Computed values

KCaScF6 (Imma) (no spin) was studied in r2SCAN meta-GGA, where its calculated lowest direct bandgap equals 7.42 eV.
Within DFT (PBE), RbInSe2 (I4/mcm) is found to have a V/N of 32.3 Å^3/atom. Experimentally, RbInSe2 (C2/c) has a volume of 32.77 Å³/atom (diffraction).
RbFeCl3 (C2/c) was studied in r²SCAN+U, where its V/N equals 26.3 Å^3/atom.
Ta4WNi2Os (Pmma) was studied in DFT (PBE), where its magnetic moment equals 0.00 μB per atom.
Within DFT (PBE), Cr3P (Pm-3n) is found to have a formation energy per atom of -0.35 eV/atom. In experiments on Cr3P (I-4), the formation enthalpy is -184 kJ/mol, or -0.477 eV per atom (give or take 0.017, at 298 K, from vapour pressures by Knudsen effusion).
MnRhPdIn (I-4m2) was studied in r²SCAN+rVV10, where its magnetic moment equals 0.00 μB per atom.
MnBO3 (C2/c) was studied in r²SCAN+U, where its formation energy per atom equals -2.34 eV/atom.
Within r2SCAN meta-GGA, Li2PtAl (F-43m) is found to have a shear modulus of 41 GPa and a Young's modulus E of 106 GPa.